Simulation summary

compound  symmetry  experiment  functional  finite-temperature volume V at 300 K (MLIP, vibrations included) [Å³ per atom]
Ni2Si5P7  Imm2  -  a learned potential, at 300 K with vibrations, on a structure that the potential relaxed and DFT didn't  17.29
LuBe2B6  Immm  -  a learned potential, at 300 K with vibrations, on a structure that the potential relaxed and DFT didn't  8.49
ScAuBe  Pnma  -  a learned potential, at 300 K with vibrations, on a structure that the potential relaxed and DFT didn't  15.90
NaBa2LuSi2O8  C2/c  -  a learned potential, at 300 K with vibrations, on a structure that the potential relaxed and DFT didn't  14.58
La2Hg2Cd12Zn3  R-3m  -  a learned potential, at 300 K with vibrations, on a structure that the potential relaxed and DFT didn't  21.45
Tb2RhSi3  Fmmm  -  a learned potential, at 300 K with vibrations, on a structure that the potential relaxed and DFT didn't  19.12
BaTc4Sb12  Im-3  -  a learned potential, at 300 K with vibrations, on a structure that the potential relaxed and DFT didn't  24.78
Mg2Pd5CdBi2  R3m  -  a learned potential, at 300 K with vibrations, on a structure that the potential relaxed and DFT didn't  17.73
Pd2CdIn3  Pmma  -  a learned potential, at 300 K with vibrations, on a structure that the potential relaxed and DFT didn't  21.35
NiBi2Se  R-3m  -  a learned potential, at 300 K with vibrations, on a structure that the potential relaxed and DFT didn't  24.13
Nb3AsTe3  P63/m  -  a learned potential, at 300 K with vibrations, on a structure that the potential relaxed and DFT didn't  23.88
Ba4Pd3  I-43d  -  a learned potential, at 300 K with vibrations, on a structure that the potential relaxed and DFT didn't  32.98
KLaS2  Fd-3m  KLaS2 (R-3m): volume 28.79 Å³/atom (300 K, diffraction)  a learned potential, at 300 K with vibrations, on a structure that the potential relaxed and DFT didn't  28.44
CaEr2Hg6  P6/mmm  -  a learned potential, at 300 K with vibrations, on a structure that the potential relaxed and DFT didn't  23.39
La2Hg6Cd8Zn3  R-3m  -  a learned potential, at 300 K with vibrations, on a structure that the potential relaxed and DFT didn't  21.50
O3-LiCrO2  -  volume 8.76 Å³/atom (diffraction)  a learned potential, at 300 K with vibrations, on a structure that the potential relaxed and DFT didn't  8.79